- Ag2ZnSiS4 (Pc, No. 7), +3% uniaxial strain along [010]: PET-OMAD-S (machine-learned potential) energy relative to the unstrained structure 3.252 meV/atom, uniaxial tensile stress (negative in compression) 1.752 GPa
- CuAlS2 (R3m, No. 160): DFT-PBEsol median optical transition energy E_med 5.551 eV
- La2OsRhSi4 (Amm2, No. 38): DFT-r2SCAN longest center-to-vertex distance in the Os coordination polyhedron 2.423 Å
- Au2MoO4 (Fd-3m, No. 227): DFT-r2SCAN hole effective mass mh* harmonically averaged over directions 2.477 m0
- C2N2O6S2 (C2/c, No. 15), at 6 GPa: mBEEF (remark: doubtful) hole effective mass mh* harmonically averaged over directions 4.538 m0
- Li2RaTiSe4 (I-42m, No. 121): MS0 mean atomic volume 27.2 Å³/atom
- stishovite (SiO2): DFT-PBEsol calculated min. direct gap 5.166 eV; vs experimental value: optical gap 8.75 eV (single crystal, 290 K, optical absorption threshold)
- FeTeCl7 (P1, No. 1), at 8 GPa: TASK highest spin magnetic moment among all atomic sites 3.960 μB
- CdHgSTe (P3m1, No. 156): DFT-r2SCAN ΔEf -0.41 eV per atom
- FeCo (Pnma, No. 62), on the lattice of TiCo: DFT-HSE06 magnetization M 2.56 μB per atom; vs experimental value: unstrained FeCo (Pm-3m): saturation moment per atom 2.4 μB (nearly complete atomic order)
- Nb2IrGa3 (R-3m, No. 166): r2SCAN+SOC density of states within about 0.2 eV of the Fermi energy 0.557 states/eV per atom
- BaYCu2Si2 (P-3m1, No. 164): PET-OMat-S (machine-learned potential) polycrystalline shear modulus in the Voigt-Reuss-Hill approximation 23.67 GPa, VRH Young's modulus 62.90 GPa, elastic constant C11 123.3 GPa, elastic constant C12 28.49 GPa, elastic constant C13 58.68 GPa, elastic constant C33 56.53 GPa
- Lu3O (P63/mcm, No. 193), on the lattice of Sc3O: SevenNet-0 (machine-learned potential) elastic constant C44 14.27 GPa, νH 0.414, longitudinal wave speed cL in a polycrystal 4.076 km s⁻¹, transverse wave speed cT in a polycrystalline solid 1.560 km s⁻¹, Debye temperature (elastic) 202.3 K
- CaSnO3 (R-3), -4.5% biaxial strain in the (0001) plane: DFT-r2SCAN calculated min. direct gap 4.474 eV
- Fe3PtNi12 (P4/mmm, No. 123): DFT-r2SCAN elastic constant C13 170.1 GPa, elastic constant C33 293.7 GPa, elastic constant C44 135.5 GPa, highest spin magnetic moment among all atomic sites 3.218 μB, νH 0.297, longitudinal wave speed cL in a polycrystal 5.884 km s⁻¹
- LiAgNaTaTe4 (P222, No. 16): PET-OMAD-S (machine-learned potential) softest optical mode frequency at q = 0 (negative if unstable) 15.76 cm^-1
- FeNi5 (Cmmm, No. 65): DFT-PBEsol mean atomic volume 10.5 Å³/atom
- NbMoB (Cmcm, No. 63): DFT-PBEsol ΔEf -0.56 eV per atom
- C12H4F4Cl2O2 (P-1, No. 2): r2SCAN+D3(BJ)-ATM (remark: doubtful) me* 2.67 m0
- Sn2MoSe2Te4 (P3m1, No. 156): r2SCAN+rVV10 density of states within about 0.2 eV of the Fermi energy 0.455 states/eV per atom
- CsPrCdSe3 (Cmcm, No. 63), -1% biaxial strain in the (001) plane: DFT-HSE06 magnetization M 0.33 μB per atom
- Pt3Ni2CuAl6 (Cmmm, No. 65): vdW-DF-C09 density of states within about 0.4 eV of the Fermi energy 0.353 states/eV per atom
- Zn3CdHgSeTe4 (Pm, No. 6), +3% uniaxial strain along [010]: HSEsol calculated min. direct gap 0.624 eV
- NaBa2O6Br (Fm-3m, No. 225): DFT-PBEsol bulk modulus B0 90 GPa